Calculated properties

DFT-r2SCAN predicts that Ag₂MgGeS₄ (I4̄) has a V/N of 22.3 Å3/atom.
GAM predicts that ZrSiO₄ (P6₃mc) has a V/N of 23.3 Å3/atom. Experimentally, ZrSiO4 (I41/amd) has a volume of 10.90 Å³/atom (diffraction).
DFT-r2SCAN gives InAlGa₂As₃Sb (Cm) ((100) plane strained biaxially by +2%) a V/N of 26.4 Å3/atom.
rVV10 predicts that Sn5PbO8 (P-1) has a V/N of 17.9 Å3/atom.
DFT-r2SCAN gives BaZnIn3 (I4mm) a V/N of 27.4 Å3/atom.
DFT (LDA) gives CaGaN (P4/nmm) a V/N of 15.2 Å3/atom. In the lab, it shows a volume of 16.05 Å³/atom (diffraction).
PET-MAD-S 1.6 (machine-learned potential) gives ordered Ge₀.₂₅Si₀.₇₅ (P6̄m2) a V/N of 20.8 Å3/atom.
DFT (LDA) gives SnSe₂ (R3̄m) (remark: doubtful: it relaxed to a cell whose proportions differ from the given one's by over 8%) a V/N of 25.2 Å3/atom. When SnSe2 (P-3m1) is measured, the volume is 25.74 Å³/atom (diffraction).
DFT-HSE06 predicts that PdZrP (P6̄2m) has a V/N of 15.9 Å3/atom.
DFT-r2SCAN gives cubic AgCs₂SbBr₆ a V/N of 35.5 Å3/atom.
SevenNet-0+D3(BJ) (machine-learned potential) predicts that ScGaZnO4 (R3m) has a V/N of 11.5 Å3/atom.
PET-OMat-S (machine-learned potential) predicts that Ta₂TiC₂ (Immm) has a V/N of 12.8 Å3/atom.
DFT-PBEsol predicts that CdMgGe₂As₄ (I4̄) (under 3 GPa) has a V/N of 23.6 Å3/atom.
PET-OMat-S (machine-learned potential) predicts that Ca2PtPd (Fm-3m) has a V/N of 21.7 Å3/atom.
SevenNet-l3i5 (machine-learned potential) gives Ag₄LuLa₃O₄ (I4mm) a V/N of 21.5 Å3/atom.
r2SCAN+D3(BJ) predicts that RhMo (Cmmm) has a V/N of 14.5 Å3/atom.
WC predicts that CuCd₂Ti₆ (Fmmm) has a V/N of 16.8 Å3/atom.
AM05 gives BiMgRbBr₆ (P312) (remark: doubtful: it relaxed to a cell whose proportions differ from the given one's by over 8%) a V/N of 36.2 Å3/atom.
r2SCANh gives Cs2TlVSe4 (I-42m) (-1.5% uniaxial strain along [110]) a V/N of 35.9 Å3/atom.
r2SCAN+D4 predicts that MgBaC₂O₆ (R3̄) has a V/N of 12.1 Å3/atom. As measured, MgBaC2O6 (R32) has a volume of 12.19 Å³/atom (diffraction).
PET-MAD-S 1.6 (machine-learned potential) predicts that LiNaTe (P4₂/mmc) has a V/N of 27.7 Å3/atom. Experiment gives LiNaTe (Pnma) a volume of 25.07 Å³/atom (diffraction).
r2SCAN+D3(BJ) gives ZnMgI₃Br (P1) a V/N of 38.4 Å3/atom.
DFT-r2SCAN gives Ta3Sn (Pm-3n) (-1.5% uniaxial strain along [111]) a V/N of 18.6 Å3/atom. Experiment gives unstrained Ta3Sn (Pm-3n) a volume of 18.36 Å³/atom (diffraction).
MACE-MPA-0 (machine-learned potential) predicts that Ni₃Co (R3̄m) ((0001) plane strained biaxially by +1.6%) has a V/N of 11.2 Å3/atom.
DFT-r2SCAN predicts that CaF2 (P42/mnm) has a V/N of 16.0 Å3/atom. Experiment gives CaF2 (Fm-3m) a volume of 13.59 Å³/atom (298 K, diffraction).
DFT-r2SCAN predicts that InHg₂CuTe₄ (I4̄2m) has a V/N of 32.8 Å3/atom.
PET-OMat-S (machine-learned potential) gives RuMo₃ (P4/mmm) a V/N of 15.4 Å3/atom.
optB88-vdW predicts that Tl₂SeI₄ (I4/mmm) has a V/N of 42.2 Å3/atom.
DFT-HSE06 predicts that InNiPdSc (F4̄3m) has a V/N of 16.4 Å3/atom.
HISS gives AlIn₃NSb₃ (Amm2) a V/N of 27.4 Å3/atom.
DFT-HSE06 gives HfPdSi (P-6m2) a V/N of 16.2 Å3/atom. As measured, HfPdSi (Pnma) has a volume of 16.05 Å³/atom (diffraction).
DFT-r2SCAN predicts that FeB-type TiSi (Pnma) (-1% biaxial strain in the (001) plane) has a V/N of 14.5 Å3/atom.